DFT results

Within DFT (PBEsol), Mg2ZrIn5 (C222) is found to have a formation energy per atom of -0.13 eV atom⁻¹.
Within r2SCAN+SOC, Pt5SnSi (P4/mmm) is found to have a formation energy per atom of -0.52 eV atom⁻¹.
Within DFT (PBEsol), KAuS (Cmcm) is found to have a formation energy per atom of -0.73 eV atom⁻¹.
the Ta-V-Cu compound Ta2VCu (P42/mmc, #131) was studied in DFT (PBEsol), where its formation energy per atom equals 0.15 eV atom⁻¹.
In experiments on AlP (F-43m), the formation enthalpy is -166.5 kJ/mol (single crystal, 298 K). Within r2SCAN-L, B1 AlP is found to have a formation energy per atom of -0.37 eV atom⁻¹.
In3Ga2Al2Sb7 (indium gallium aluminum antimonide) (I-4m2, #119) was studied in DFT (PBEsol), where its formation energy per atom equals -0.09 eV atom⁻¹.
Experiment gives NbNi (phase not stated) a formation enthalpy of -45.2 kJ/mol. the Nb-Ni compound NbNi (Pmma, #51) was studied in DFT (r2SCAN), where its formation energy per atom equals -0.12 eV atom⁻¹.
Mg2OS (Pmmn) was studied in DFT (PBEsol), where its formation energy per atom equals -2.10 eV atom⁻¹.
In experiments on Ti2Ag (I4/mmm), the formation enthalpy is -6.901 kJ/mol (powder, direct synthesis calorimetry). the Ti-Ag compound Ti2Ag (I4/mmm, #139) was studied in hybrid DFT (HSE06) (remark: doubtful: it includes the strain energy of another functional's geometry), where its formation energy per atom equals -0.05 eV atom⁻¹.
the Ca-Pd-Al compound CaPd2Al (Pmmn, #59) was studied in WC (remark: doubtful: it includes the strain energy of another functional's geometry), where its formation energy per atom equals -0.77 eV atom⁻¹.
Within hybrid DFT (HSE06), LiCa4Ga3N6 (lithium calcium gallium nitride) (Im-3m, #229) is found to have a formation energy per atom of -0.27 eV atom⁻¹.
Within hybrid DFT (HSE06), Rb3YCl6 (rubidium yttrium chloride) (R-3, #148) is found to have a formation energy per atom of -2.31 eV atom⁻¹.
Within DFT (r2SCAN), LiGaSe2 (P-4m2) is found to have a formation energy per atom of -1.04 eV atom⁻¹.
Within r2SCAN+D3(BJ), ordered Ba0.75Ca0.25O (Cmmm, #65) is found to have a formation energy per atom of -2.85 eV atom⁻¹.
Within DFT (PBEsol), Cu2La2Sb2N (I4/mmm, #139) is found to have a formation energy per atom of -0.55 eV atom⁻¹.
Within DFT (PBEsol), the Ir-Cu-Al compound Ir2CuAl (P4/mmm, #123) is found to have a formation energy per atom of -0.35 eV atom⁻¹.
RbAgCaH4 (rubidium silver calcium hydride) (I4mm, #107) was studied in OFR2, where its formation energy per atom equals -0.01 eV atom⁻¹.
ordered Sc2S0.5Se2.5 (C2/m, #12) was studied in PET-MAD-S 1.6 (machine-learned potential), where its formation energy per atom equals -1.94 eV atom⁻¹.
Within AM05, Ag4SiGeSeS5 (Cm, #8) (remark: doubtful: it includes the strain energy of another functional's geometry) is found to have a formation energy per atom of -0.22 eV atom⁻¹.
Within DFT (PBEsol), Cd3BeSeTe3 (Pmm2) is found to have a formation energy per atom of -0.40 eV atom⁻¹.
ZrSn2O6 (zirconium tin oxide) (P-31m, #162) was studied in WC (remark: doubtful: it includes the strain energy of another functional's geometry), where its formation energy per atom equals -2.18 eV atom⁻¹.
MgCdCuInSe4 (Cm, #8) was studied in r2SCAN+rVV10, where its formation energy per atom equals -0.78 eV atom⁻¹.
Within N12, the Sc-Ni-Ga-Al compound Sc3NiGa2Al3 (P-62m, #189) is found to have a formation energy per atom of -0.75 eV atom⁻¹.
the Ba-Pt-Zn-Ga compound BaPtZnGa2 (I-4m2, #119) was studied in DFT (r2SCAN), where its formation energy per atom equals -0.59 eV atom⁻¹.
Mg3Sn2Se5 (magnesium tin selenide) (R-3m, #166) was studied in SOGGA, where its formation energy per atom equals -0.86 eV atom⁻¹.
Within DFT-LDA, K2Li2TiSe4 (potassium lithium titanium selenide) (C222, #21) is found to have a formation energy per atom of -1.27 eV atom⁻¹.
Ta2VCN2 (Cm, #8) was studied in DFT (r2SCAN), where its formation energy per atom equals -0.98 eV atom⁻¹.
the Ta-V-Co compound Ta2VCo3 (R-3m, #166) was studied in r2SCAN+rVV10 (remark: doubtful: it includes the strain energy of another functional's geometry), where its formation energy per atom equals -0.18 eV atom⁻¹.
Within DFT (PBEsol), Ru2PdPtO8 (Immm) is found to have a formation energy per atom of -0.82 eV atom⁻¹.
Within DFT (r2SCAN), Sr2TlTaO6 (strontium thallium tantalum oxide) (C2/m, #12) is found to have a formation energy per atom of -2.70 eV atom⁻¹.
LiZn2InSe4 (lithium zinc indium selenide) (I-42m, #121) was studied in SCAN (remark: doubtful: it includes the strain energy of another functional's geometry), where its formation energy per atom equals -0.89 eV atom⁻¹.
Within MACE-MPA-0+D3(BJ) (machine-learned potential), CsRb2KAu2Bi2 (Pm, #6) is found to have a formation energy per atom of -0.39 eV atom⁻¹.